Simulation summary

We ran r2SCAN+rVV10 shifted to the HSE06 gap on Eu2Cs3Cl9 (space group P-3m1) and found that its refractive index at 589 nm (E ⊥ c) is 1.85 and its n (E ∥ c, λ = 589 nm) is 1.84. We ran r2SCAN+rVV10 shifted to the HSE06 gap on C12H15CuN3O5 (space group P-1) and found that its refractive index (589 nm, 47° from c) is 1.47, its index of refraction at 589 nm along a principal axis tilted 44° from b is 1.64 and its refractive index n at 21° from [100] (λ = 589 nm) is 1.67. We ran r2SCAN shifted to the HSE06 gap on RbRh(SeO4)2 (space group R-3) and found that its refractive index at 589 nm (E ⊥ c) is 1.91 and its n (E ∥ c, λ = 589 nm) is 1.87. We ran r2SCAN shifted to the HSE06 gap on Ca3(PO4)2 (space group R-3m) and found that its refractive index at 589 nm (E ⊥ c) is 1.72 and its n (E ∥ c, λ = 589 nm) is 1.74. In experiments on it, the refractive index is 1.701 (at 589 nm, in the basal plane, immersion method) and the refractive index is 1.706 (at 589 nm, along c, immersion method). When Cs4OF2 (space group Pbam) is calculated with r2SCAN+rVV10 shifted to the HSE06 gap, the index of refraction along a at a wavelength of 589 nm is 1.76, the n (E ∥ b, λ = 589 nm) is 1.78 and the n (E ∥ c, λ = 589 nm) is 1.78. When MgCoGaO4 (space group P4122) is calculated with r2SCAN+U shifted to the HSE06 gap, the refractive index at 589 nm (E ⊥ c) is 2.08 and the n (E ∥ c, λ = 589 nm) is 2.07. We ran r2SCAN shifted to the HSE06 gap + spin-orbit coupling on bismuthyl fluoride (space group Pnma) and found that its index of refraction along a at a wavelength of 589 nm is 2.26, its n (E ∥ b, λ = 589 nm) is 2.37 and its n (E ∥ c, λ = 589 nm) is 2.23. When BiOF (zavaritskite, P4/nmm) is measured, the refractive index is 2.213 (at 589 nm, in the basal plane) and the refractive index is 2.213 (at 589 nm). We ran r2SCAN+rVV10 shifted to the HSE06 gap on iodargyrite (silver monoiodide) and found that its refractive index at 589 nm (E ⊥ c) is 2.26 and its n (E ∥ c, λ = 589 nm) is 2.27. In experiments on it, the refractive index is 2.21 (iodyrite, single crystal, at 589 nm, in the basal plane) and the refractive index is 2.22 (iodyrite, single crystal, at 589 nm, along c). We ran r2SCAN shifted to the HSE06 gap on Lu3RuO7 (space group Amm2) and found that its index of refraction along a at a wavelength of 589 nm is 2.50, its n (E ∥ b, λ = 589 nm) is 2.52 and its n (E ∥ c, λ = 589 nm) is 2.53. We ran r2SCAN+rVV10 shifted to the HSE06 gap on C20H13NO2 (space group P21) and found that its n (E ∥ b, λ = 589 nm) is 1.73, its refractive index (589 nm, nearly ⊥ bc plane) is 2.05 and its refractive index (589 nm, 6° from c) is 2.43. We ran r2SCAN shifted to the HSE06 gap + spin-orbit coupling on LaLiSbH (space group P4/nmm) and found that its refractive index at 589 nm (E ⊥ c) is 4.29 and its n (E ∥ c, λ = 589 nm) is 3.67. When In3CuP2S2 (space group P-4m2) is calculated with r2SCAN shifted to the HSE06 gap, the refractive index at 589 nm (E ⊥ c) is 3.12 and the n (E ∥ c, λ = 589 nm) is 3.11. We ran r2SCAN+rVV10 shifted to the HSE06 gap on ULaSe4 (space group C2/m) and found that its refractive index (589 nm, nearly ⊥ bc plane) is 3.15, its refractive index (589 nm, 9° from c) is 3.37 and its index of refraction at 589 nm along a principal axis tilted 4° from b is 3.76. We ran r2SCAN+rVV10 shifted to the HSE06 gap on LiNpCl6 (space group R-3) and found that its refractive index at 589 nm (E ⊥ c) is 2.05 and its n (E ∥ c, λ = 589 nm) is 2.06. We ran r2SCAN shifted to the HSE06 gap on BiTi2TaO8 (space group C2/m) and found that its n (E ∥ b, λ = 589 nm) is 2.31, its index of refraction along a at a wavelength of 589 nm is 2.33 and its RI (λ = 589 nm, ⊥ ab plane) is 2.52. We ran r2SCAN+rVV10 shifted to the HSE06 gap on PuBr2Cl5 (space group C2/m) and found that its n (E ∥ b, λ = 589 nm) is 2.09, its refractive index along a* (λ = 589 nm) is 2.27 and its n (E ∥ c, λ = 589 nm) is 3.11. We ran r2SCAN+U shifted to the HSE06 gap on MnSO4 (space group Cmcm) and found that its index of refraction along a at a wavelength of 589 nm is 1.67, its n (E ∥ b, λ = 589 nm) is 1.68 and its n (E ∥ c, λ = 589 nm) is 1.69. We ran r2SCAN shifted to the HSE06 gap on Zn4MnS5 (space group Cm) and found that its refractive index n at 27° from [100] (λ = 589 nm) is 2.37, its refractive index (589 nm, 57° from c) is 2.38 and its n (E ∥ b, λ = 589 nm) is 2.39. We ran r2SCAN+rVV10 shifted to the HSE06 gap on Se2S (space group C2) and found that its n (E ∥ b, λ = 589 nm) is 2.91, its refractive index (589 nm, nearly ⊥ bc plane) is 3.17 and its refractive index (589 nm, 8° from c) is 3.74. We ran r2SCAN shifted to the HSE06 gap on CaBi2O5 (space group Pbca) and found that its index of refraction along a at a wavelength of 589 nm is 2.43, its n (E ∥ b, λ = 589 nm) is 2.49 and its n (E ∥ c, λ = 589 nm) is 2.30. We ran r2SCAN shifted to the HSE06 gap on PuPtBaS3 (space group Cmcm) and found that its index of refraction along a at a wavelength of 589 nm is 2.87, its n (E ∥ b, λ = 589 nm) is 2.90 and its n (E ∥ c, λ = 589 nm) is 3.38. We ran r2SCAN+U shifted to the HSE06 gap on Co3AgTl2F12 (space group R-3m) and found that its refractive index at 589 nm (E ⊥ c) is 1.75 and its n (E ∥ c, λ = 589 nm) is 2.08. We ran r2SCAN+rVV10 shifted to the HSE06 gap on C4H10N4Si (space group P21) and found that its refractive index (589 nm, 33° from c) is 1.51, its n (E ∥ b, λ = 589 nm) is 1.64 and its refractive index n at 48° from [100] (λ = 589 nm) is 1.66. We ran r2SCAN+U shifted to the HSE06 gap on Ti7Fe9O24 (space group P1) and found that its index of refraction at 589 nm along a principal axis tilted 33° from b is 2.45, its refractive index n at 20° from [100] (λ = 589 nm) is 2.59 and its refractive index (589 nm, 43° from c) is 2.62. When PbSr4O5 (space group I4) is calculated with r2SCAN shifted to the HSE06 gap, the refractive index at 589 nm (E ⊥ c) is 2.13 and the n (E ∥ c, λ = 589 nm) is 2.16. When C13H14BrN3O2 (space group P-1) is calculated with r2SCAN+rVV10 shifted to the HSE06 gap, the refractive index n at 36° from [100] (λ = 589 nm) is 1.57, the index of refraction at 589 nm along a principal axis tilted 33° from b is 1.79 and the refractive index (589 nm, 37° from c) is 1.93. When PuSrLiSe3 (space group P21/m) is calculated with r2SCAN+rVV10 shifted to the HSE06 gap, the refractive index n at 31° from [100] (λ = 589 nm) is 2.45, the n (E ∥ b, λ = 589 nm) is 2.75 and the refractive index (589 nm, 44° from c) is 2.87. We ran r2SCAN shifted to the HSE06 gap on InAl2CrS6 (space group C2/c) and found that its refractive index (589 nm, nearly ⊥ bc plane) is 2.68, its refractive index (589 nm, 4° from c) is 2.73 and its n (E ∥ b, λ = 589 nm) is 2.74. When Sc2Ba3O5Br2 (space group I4/mmm) is calculated with r2SCAN+rVV10 shifted to the HSE06 gap, the refractive index at 589 nm (E ⊥ c) is 2.00 and the n (E ∥ c, λ = 589 nm) is 2.01. When SbO(SO4) (space group P-1) is calculated with r2SCAN shifted to the HSE06 gap, the refractive index n at 35° from [100] (λ = 589 nm) is 1.85, the index of refraction at 589 nm along a principal axis tilted 38° from b is 1.89 and the refractive index (589 nm, 5° from c) is 2.31. We ran r2SCAN+rVV10 shifted to the HSE06 gap on dicesium mercury tetrabromide (space group Pnma) and found that its index of refraction along a at a wavelength of 589 nm is 1.89, its n (E ∥ b, λ = 589 nm) is 1.88 and its n (E ∥ c, λ = 589 nm) is 1.84. When AgCa3O4 (space group Cmmm) is calculated with r2SCAN shifted to the HSE06 gap, the index of refraction along a at a wavelength of 589 nm is 1.68, the n (E ∥ b, λ = 589 nm) is 1.63 and the n (E ∥ c, λ = 589 nm) is 1.52.